With r2SCAN meta-GGA, we obtain for Mg2Ac4Ni2O11N [Pm] (far pair) a net spin moment of the cell of 2 μB and a largest spin moment on one atom of 0.630 μB.
Calculations on a neutral Se vacancy (next to 6 Sc) in ScSbSeTe2 [C2/m] (30-atom cell, from the pure elements) with r2SCAN meta-GGA (remark: doubtful: it includes the strain energy of another functional's geometry) yield a formation energy of 4.42 eV.
Calculations on Ge8S3Se4Te [Cm] with DFT-LDA yield a calculated gap between filled and empty levels of 0.155 eV.
Calculations on MnSiGe [Fmm2] with HSE12s yield a calculated band gap of 0.00 eV.
Calculations on Hf substituting for Nb in Ti3NbGe8 [C222] (1 in 4) with optB88-vdW yield a density of states within about 0.4 eV of the Fermi level of 0.341 states/eV per atom.
With GGA-PBEsol, we obtain for the (100) facet of FeIr2Ni8 [C2/m] (12.3 Å film) a density of states within about 0.2 eV of the Fermi level of 1.312 states/eV per atom, a spin polarisation near the Fermi level of -27.95 % and a largest spin moment on one atom of 2.836 μB.
With r2SCAN+D3(BJ)-ATM, we obtain for the (010) facet of ZnSiO3 [Pnc2] (10.8 Å film) a surface energy of 1.13 J/m².
With DFT-LDA, we obtain for the neutral As vacancy (V(As)) in In2Ga2AsSb3 [Amm2] (32-atom cell, from the pure elements) (remark: doubtful: it includes the strain energy of another functional's geometry) a formation energy of 2.50 eV.
Calculations on the (100) surface of HgZn4S3Se2 [Imm2] (5.9 Å film) with HSE06 hybrid DFT yield an ionization energy of 6.27 eV.
With PET-MAD-S 1.6 (machine-learned potential), we obtain for Y2Ag2Mg2Ga [Cm] a volume of 22.0 Å³ per atom.
Calculations on KHfS2 [R-3m] with r2SCAN meta-GGA yield a density of states within about 0.4 eV of the Fermi level of 0.361 states/eV per atom.
Calculations on a (110) film of Y3Pt2Ni (about 12 Å thick ({110} on the underlying cubic axes), with Ir for the outermost Pt) with HSE06 hybrid DFT yield a density of states within about 0.2 eV of the Fermi level of 0.548 states/eV per atom.
Calculations on YGa2Sb [P4/mmm] with HSE06 hybrid DFT yield a density of states within about 0.4 eV of the Fermi level of 0.301 states/eV per atom.
With MACE-MPA-0 (machine-learned potential), we obtain for La3RhO7 [Cmcm] a bulk modulus of 105 GPa.
Calculations on the (001) surface of ScTi3 [Pmmn] (15.7 Å film) with HSE06 hybrid DFT (remark: doubtful: it includes the strain energy of another functional's geometry) yield a surface energy of 1.76 J/m².
Calculations on LaPtSiGe [Amm2] with BEEF-vdW (remark: doubtful: it includes the strain energy of another functional's geometry) yield an energy of mixing from LaPtSi2 and LaPtGe2 in the Cmcm structure of 14.71 meV/atom.
Calculations on a Bi atom occupying a Sb lattice site (Bi(Sb)) in RhZnSb [F-43m] (1 in 8) with HSE06 hybrid DFT yield a density of states within about 0.4 eV of the Fermi level of 0.436 states/eV per atom.
Calculations on a N atom occupying a C lattice site (N(C)) (next to 3 Si and 1 W) in WSi5C6 [P2] (1 in 12) with GFN1-xTB (tight binding) yield a density of states within about 0.4 eV of the Fermi level of 0.445 states/eV per atom.
With GGA-PBEsol, we obtain for KBiS2 [P-3m1] a volume of 26.8 Å³ per atom. In experiments on KBiS2 (R-3m), the volume is 27.18 Å³/atom (293 K, diffraction).
With r2SCAN+D3(BJ), we obtain for a S atom occupying a Te lattice site (S(Te)) (site 1 of 3) in HfTe3 [P21/m] (1 in 24) a lattice constant a of 5.849 Å, a lattice constant b of 3.900 Å, a lattice constant c of 10.19 Å, a mean distance from the doped site to its 4 nearest neighbours of 2.730 Å and a change in volume per atom of -0.653 %.
Calculations on an In atom occupying a Si lattice site (In(Si)) (site 1 of 5) in VCo2NiSi5 [P3m1] (1 in 20) with GGA-PBEsol yield a substitution energy of 1.76 eV.
With r2SCAN meta-GGA, we obtain for Y3PtZn2 [P-3m1] a lattice constant a of 4.974 Å, a lattice constant c of 6.142 Å, a density of 7.477 g/cm³, a mean distance to the nearest neighbour of 3.006 Å and a shortest distance between two atoms of 3.002 Å.
With r2SCAN meta-GGA, we obtain for a Ba atom occupying a La lattice site (Ba(La)) in LaTi2Rh2 [I4/mmm] (1 in 5) a lattice constant a of 4.305 Å, a lattice constant c of 10.90 Å, a mean distance from the doped site to its 16 nearest neighbours of 3.437 Å and a change in volume per atom of 1.282 %.
Calculations on Al substituting for Sn (site 1 of 2) in CaRu4Sn6 [I-42m] (1 in 18) with r2SCAN meta-GGA yield a substitution energy of 0.32 eV.